formula, space group, case, method, remark, result, experimental value
rocksalt PuSb (001) surface, -, t_film = 15.4 Å, PBEsol+SOC, -, net magnetic moment μ 2.3 μB per atom, -
tetragonal Au6CuIn2 (110) surface, P42/mnm, t_film = 12.5 Å, BEEF-vdW, -, WF 4.9 eV, -
PdS, P42/mmc, "(101) surface, 6.0 Å film", LDA, -, WF 6.0 eV, -
β-Al2TiO5, Cmcm, "chromium atom occupying a titanium lattice site, 1-in-6 replacement", r2SCAN+rVV10, -, M_tot per cell 2 μB; largest on-site spin moment 1.703 μB, -
Sc3Ta2NbC6, -, "(010) surface slab, thickness ≈ 14 Å, indexed as {11-20} in the underlying hexagonal cell, Zr substituted for the outermost Sc", LDA, -, WF 3.8 eV, -
Cr4AlB6 MAB phase, -, "germanium atom occupying an aluminum lattice site, 1-in-4 replacement", PBEsol, -, DOS within ~0.4 eV of E_F 0.545 states/eV per atom, -
monoclinic Cd3Zn2HgO6, C2/m, -, LDA, doubtful: it includes the strain energy of another functional's geometry, "energy of mixing ΔE_mix (reference states: CdHgO2 and CdZnO2, both in space group R-3m) 50.79 meV atom⁻¹", -
Cs3Bi3S3Te2Se, Cm, -, HSE06, -, formation energy from the elements -0.7 eV/atom, -
orthorhombic WO3, P212121, -, HISS, -, calculated largest spacing between adjacent energy levels near the Fermi level 3.650 eV; calculated HOMO-LUMO energy gap ΔE_HL 3.650 eV, WO3 (P21/c): band gap = 2.6 eV (bulk)
cubic TaVRuAl, F-43m, -, PBEsol+DMFT, -, highest long-lived on-site d-electron moment in the paramagnetic (PM) phase 2.430 μB; largest equal-time local magnetic moment of any d shell 2.809 μB, -
Nb2AlC MAX phase, P63/mmc, "Mo substituting for Al, 1 in 8", HSE12s, -, DOS within ~0.4 eV of E_F 0.355 states/eV per atom, -
hexagonal Mo3InS3 (0001) surface, P63/m, t_film = 6.6 Å, LDA, -, calculated VBM–CBM gap 0.0 eV, -
D03 Fe3Al, -, "gold atom occupying an aluminum lattice site, 1-in-8 replacement", r2SCAN, -, substitutional energy 1.4 eV, -
monoclinic RuCo2Ni2, C2/m, -, HSE12s, -, DOS within ~0.2 eV of E_F 0.361 states/eV per atom; spin polarisation in the vicinity of the Fermi level -33.84 %; largest on-site spin moment 2.353 μB, -
tetragonal YScAgCu (110) surface, P4mm, t_film = 9.5 Å, r2SCAN+SOC, doubtful: it includes the strain energy of another functional's geometry, γ_surf 1.2 J m-2, -
orthorhombic InGa3Al3Sb7, Imm2, "neutral aluminum on the gallium site (site 3 of 3), vs. pure elements, 28 atoms/cell", r2SCAN+D3(BJ), -, energy of formation -0.1 eV, -
orthorhombic BaGa4O7, Pmn21, "lead atom occupying a gallium lattice site (site 2 of 2), 1-in-16 replacement", evGW0@r2SCAN, -, calculated HOMO-LUMO energy gap ΔE_HL 2.456 eV, -
rhombohedral Sr3IrO6, R-3, -, HSE06, not the ground state, unit-cell parameter a 9.807 Å; cell length c 11.41 Å, -
Mg4W3TeO16, C2, -, BEEF-vdW, doubtful: it includes the strain energy of another functional's geometry, formation energy from the elements -2.3 eV/atom, -
tetragonal WCoPt2, I4/mmm, -, r2SCAN+rVV10, -, calculated VBM–CBM gap 0.0 eV, -
monoclinic In4NP2As, Pm, "neutral arsenic on the nitrogen site, vs. pure elements, 32 atoms/cell", r2SCAN, -, energy of formation -1.8 eV, -
triclinic MgCd5S2Te4, P1, "neutral magnesium on the cadmium site (site 3 of 5), vs. pure elements, 24 atoms/cell", LAK, doubtful: it includes the strain energy of another functional's geometry, energy of formation -1.0 eV, -
monoclinic AgH3NBr, P21/m, -, HSE06, -, "unit-cell parameter a 4.413 Å; length of lattice vector b 6.305 Å; cell length c 6.869 Å; D_calc 3.600 g/cm³; ⟨d_NN⟩ 1.458 Å; ∠(a, c) of the conventional cell 98.63 °", "a = 4.193, b = 5.873, c = 6.757 Å (100 K, X-ray diffraction, on the paper's own axes)"
monoclinic CoNb2Se6, C2/m, -, r2SCAN+rVV10, -, calculated VBM–CBM gap 0.0 eV, -